Computed values

When AlPO4 (P3221) is measured, the electronic permittivity is 2.35 (along c, optical value quoted from Weber's handbook). When AlPO4 (berlinite, P3121) is measured, the refractive index is 1.524 (at 589 nm). According to DFT-PBE, cristobalite-type AlPO4 (space group I-4) has a lowest zone-center optical phonon frequency (negative if imaginary) of 111.0 1/cm, a relative permittivity ε_r (electronic contribution, averaged over directions) of 2.134, a direction-averaged n(0) of 1.461 and a Δn (n_e − n_o) of 0.003.
At the DFT-PBEsol level, trigonal ordered LiCl0.5Br0.5 (space group P3m1) shows a lowest zone-center optical phonon frequency (negative if imaginary) of 57.44 1/cm and a relative permittivity ε_r (electronic contribution, averaged over directions) of 2.701.
At the SevenNet-l3i5 (machine-learned potential) level, orthorhombic Sr2BiNbO6 (space group Pmm2) shows a lowest zone-center optical phonon frequency (negative if imaginary) of -89.74 1/cm.
At the DFT-PBEsol level, orthorhombic ordered GaP0.6As0.4 (space group Imm2) shows a lowest zone-center optical phonon frequency (negative if imaginary) of 68.62 1/cm.
According to DFT-PBEsol, trigonal Sr2SbCl (space group P3m1) has a lowest zone-center optical phonon frequency (negative if imaginary) of 76.29 1/cm.
According to DFT-PBE, rhombohedral ScBN2 (space group R3m) has a lowest zone-center optical phonon frequency (negative if imaginary) of 132.8 1/cm, a relative permittivity ε_r (electronic contribution, averaged over directions) of 7.702, a direction-averaged n(0) of 2.775 and a Δn (n_e − n_o) of -0.072.
At the PET-OMAD-S (machine-learned potential) level, hexagonal Mo3InTe3 (space group P63/m) shows a lowest zone-center optical phonon frequency (negative if imaginary) of 36.08 1/cm.
According to CHGNet 0.3.0 (machine-learned potential), orthorhombic Mo2C (space group Pbcn) (P = 7.5 GPa) has a lowest zone-center optical phonon frequency (negative if imaginary) of 83.28 1/cm.
At the MACE-MPA-0 (machine-learned potential) level, Rb6GaAlO6 (space group Cm) shows a lowest zone-center optical phonon frequency (negative if imaginary) of 37.49 1/cm.
At the DFT-PBEsol level, tetragonal Al2O3 (space group P-4m2) shows a lowest zone-center optical phonon frequency (negative if imaginary) of -257.6 1/cm.
According to MEAM (force field), rock salt TiN (+3.6% (001) biaxial strain) has a lowest zone-center optical phonon frequency (negative if imaginary) of 357.5 1/cm.
At the PET-OMAD-S (machine-learned potential) level, tetragonal Al3As2Sb (space group I-4m2) (at the lattice parameters of Ga3As2Sb) shows a lowest zone-center optical phonon frequency (negative if imaginary) of 67.60 1/cm.
At the DFT-r2SCAN level, cubic W2Ni (space group Fm-3m) shows a lowest zone-center optical phonon frequency (negative if imaginary) of 125.0 1/cm.
At the PET-OMat-S (machine-learned potential) level, Cu2ZnGeTe4 (space group I-42m) (+1.5% uniaxial strain along [001]) shows a lowest zone-center optical phonon frequency (negative if imaginary) of 51.34 1/cm.
At the SevenNet-l3i5 (machine-learned potential) level, tetragonal Hf3NbS8 (space group I-42m) shows a lowest zone-center optical phonon frequency (negative if imaginary) of 17.79 1/cm.
According to DFT-PBEsol, a 2D sheet of WAsBr (both in-plane lattice constants changed by +0.5%) has a lowest zone-center optical phonon frequency (negative if imaginary) of 141.6 1/cm.
According to DFT-PBEsol, trigonal Ga2AlN3 (space group P3m1) (uniaxial strain ε = +2.4% along [0001]) has a lowest zone-center optical phonon frequency (negative if imaginary) of 120.9 1/cm, a relative permittivity ε_r (electronic contribution, averaged over directions) of 5.489, a direction-averaged n(0) of 2.343 and a Δn (n_e − n_o) of 0.030.
At the DFT-PBE level, trigonal AgLiClBr (space group P3m1) shows a lowest zone-center optical phonon frequency (negative if imaginary) of 38.72 1/cm.
According to PET-OMAD-S (machine-learned potential), rhombohedral TaNb2WSi4 (space group R3m) (remark: doubtful: it relaxed to a cell whose proportions differ from the given one's by over 8%) has a lowest zone-center optical phonon frequency (negative if imaginary) of 96.55 1/cm.
According to DFT-PBEsol, cubic PdSi (space group P213) has a lowest zone-center optical phonon frequency (negative if imaginary) of 67.19 1/cm.
Experiment gives unstrained MgSiO3 (Pbca) an electronic permittivity of 2.69 (along b, 60 K, polarised infrared reflectance). Experiment gives unstrained MgSiO3 (enstatite) a refractive index of 1.66 (at 589 nm, single listed value). Experiment gives unstrained MgSiO3 (enstatite, Pbca) a size of the birefringence of 0.009 (single crystal, at 589 nm, natural mineral, gamma minus alpha). According to DFT-PBE, MgSiO3 (space group R3c) (-1.2% biaxial strain in the (0001) plane) has a lowest zone-center optical phonon frequency (negative if imaginary) of 280.9 1/cm, a relative permittivity ε_r (electronic contribution, averaged over directions) of 3.331, a direction-averaged n(0) of 1.825 and a Δn (n_e − n_o) of 0.019.
According to MACE-MPA-0 (machine-learned potential), MgFeTi4O8 (space group F-43m) has a lowest zone-center optical phonon frequency (negative if imaginary) of 110.6 1/cm.
At the PET-OMat-S (machine-learned potential) level, rhombohedral MnZnSn2O6 (space group R3) shows a lowest zone-center optical phonon frequency (negative if imaginary) of 104.6 1/cm.
At the DFT-PBE level, NiZnSe2 (space group R-3m) shows a lowest zone-center optical phonon frequency (negative if imaginary) of 62.97 1/cm.
According to PET-OMat-S (machine-learned potential), triclinic PtPb3P2 (space group P1) has a lowest zone-center optical phonon frequency (negative if imaginary) of 28.04 1/cm.
At the PET-OMat-S (machine-learned potential) level, monoclinic Pd2PSb2I (space group P21) shows a lowest zone-center optical phonon frequency (negative if imaginary) of 44.27 1/cm.
According to PET-OMat-S (machine-learned potential), NiAs-type MoN (space group P63/mmc) (P = 7.5 GPa) has a lowest zone-center optical phonon frequency (negative if imaginary) of 162.6 1/cm.
At the MACE-MPA-0 (machine-learned potential) level, rhombohedral ordered Zn1.5Cd0.5Sn0.5Si0.5O4 (space group R3m) shows a lowest zone-center optical phonon frequency (negative if imaginary) of 51.58 1/cm.
At the PET-MAD-S 1.6 (machine-learned potential) level, monoclinic Ga3AlPBi3 (space group Cm) shows a lowest zone-center optical phonon frequency (negative if imaginary) of 37.21 1/cm.
According to DFT-PBE, hcp Al (space group P63/mmc) (strained +1.5% in shear between [1-100] and [11-20]) has a lowest zone-center optical phonon frequency (negative if imaginary) of 139.7 1/cm.
According to PBE+D3(BJ), In2SeS (space group P-6m2) has a lowest zone-center optical phonon frequency (negative if imaginary) of 20.11 1/cm.
At the DFT (LDA) level, rhombohedral PbHgI4 (space group R-3m) shows a lowest zone-center optical phonon frequency (negative if imaginary) of 15.16 1/cm.